Calculated properties

Compound & Symmetry & Case & Functional & Remark & Result & observed \\
\hline
Sn$_{2}$Ge$_{3}$SiN$_{8}$ & Cm, #8 & +2.4% uniaxial strain along [001] & PET-OMAD-S (machine-learned potential) & - & volume per atom 10.9 Å³ per atom & - \\
Ga$_{2}$AlPAs$_{2}$ & P3m1, #156 & - & PBE & - & electron effective mass 0.07 m0 & - \\
zinc-blende CdSe & F-43m & - & PBE & - & volume per atom 29.9 Å³ per atom & CdSe (P63mc): volume 28.05 Å³/atom (diffraction) \\
Tl$_{3}$GeF$_{7}$ & P4/mbm, #127 & +1.6% biaxial strain in the (001) plane & PBE0@PBE & - & calculated minimum direct band gap 5.506 eV & - \\
RuNbO4 & Cmmm & +0.8% biaxial strain in the (100) plane & revPBE & - & net magnetization 0.05 Bohr magnetons per atom & - \\
GeSi$_{3}$C$_{3}$Sn & P3m1, #156 & +0.8% uniaxial strain along [11-20] & PBE & - & density of electronic states g(E) within roughly 0.2 eV on either side of the Fermi level 0.127 states/eV per atom; strain-induced change in total energy 0.520 meV per atom; uniaxial stress (+ tensile, − compressive) 1.623 GPa & - \\
PdSeS & Pca21 & +2.25% shear strain between [010] and [001] & PBEsol & - & average nearest-neighbor distance ⟨d$_{NN}$⟩ 2.278 Å; distance from palladium to the closest atom in its first coordination shell 2.327 Å; maximum distance from Pd to its first-shell neighbors 2.448 Å & - \\
Cd5ZnS3Se3 & P3m1 & - & PBEsol & - & C$_{13}$ 41.01 GPa; C$_{33}$ 96.81 GPa; C$_{44}$ 15.12 GPa; ν$_{H}$ 0.361; longitudinal sound speed in the polycrystalline material 3.955 km/s; transverse sound velocity v$_{t}$ of the polycrystalline aggregate 1.846 km/s & - \\
NbHfO4 & Cmmm & - & r2SCAN & - & volume per atom 12.2 Å³ per atom & - \\
ScN & P6$_{3}$/mmc, #194 & +1.12% shear strain between [0001] and [1-100] & PET-MAD-S 1.6 (machine-learned potential) & - & strain-induced change in total energy 0.791 meV per atom; shearing stress (τ) 1.627 GPa & - \\
MnFePdNi$_{5}$ & P4/mmm, #123 & +0.8% biaxial strain in the (100) plane & PBEsol & - & volume per atom 11.4 Å³ per atom & - \\
VSeTe & P$\bar{6}$m2, #187 & - & SevenNet-l3i5 (machine-learned potential) & doubtful: it includes the strain energy of another functional's geometry & enthalpy of formation -0.48 eV/atom & - \\
Eu$_{2}$CrMnSb$_{4}$ & Imm2, #44 & - & PBE & - & volume per atom 25.8 Å³ per atom & - \\
NaCrMn$_{3}$O$_{8}$ & P$\bar{1}$, #2 & - & HSE06 & - & maximum spin magnetic moment on a single atom 2.975 μ_B & - \\
CuPbH$_{3}$ & Pm$\bar{3}$m, #221 & - & PBE & - & density of electronic states g(E) within roughly 0.2 eV on either side of the Fermi level 0.207 states/eV per atom & - \\
CeTi$_{2}$Ga$_{2}$Sb & P4mm, #99 & at 2 GPa & PBE & - & volume per atom 21.0 Å³ per atom & - \\
LaIr$_{3}$Ge$_{2}$ & P6/mmm, #191 & - & PBE & - & density of electronic states g(E) within roughly 0.2 eV on either side of the Fermi level 0.340 states/eV per atom & - \\
CaSrO$_{4}$ & C2/m, #12 & - & PBEsol & - & volume per atom 13.4 Å³ per atom & - \\
hexagonal close-packed Ni & - & at 4.5 GPa & r2SCAN & - & volume per atom 10.4 Å³ per atom & Ni (Fm-3m) at ambient pressure: volume 10.94 Å³/atom (293 K, diffraction) \\
BaSnO$_{2}$Se & P4/mmm, #123 & - & PBE & - & lowest zone-center optical phonon frequency (negative if imaginary) -120.8 cm-1 & - \\
Mg$_{2}$Cd$_{4}$ZnHgTe$_{8}$ & Imm2, #44 & +1% biaxial strain in the (001) plane & PBE & - & strain-induced change in total energy 0.827 meV per atom; average in-plane stress (tensile positive) 0.377 GPa & - \\
HfZr2TiSi4 & Pm & -3% biaxial strain in the (001) plane & r2SCAN & - & maximum distance from Zr to its first-shell neighbors 2.929 Å; out-of-plane strain ε$_{⊥}$ for the (001) orientation 1.621 % & - \\
Hf$_{3}$P$_{2}$S$_{3}$ & P$\bar{6}$2m, #189 & +3.6% uniaxial strain along [11-20], other dimensions held & PBE & - & calculated VBM–CBM gap 0.00 eV & - \\
moissanite-6H (SiC) & - & started as P63mc (form 2) & PBEsol & - & calculated VBM–CBM gap 1.92 eV & band gap 3.0 eV (6H, UV-Vis-NIR transmission) \\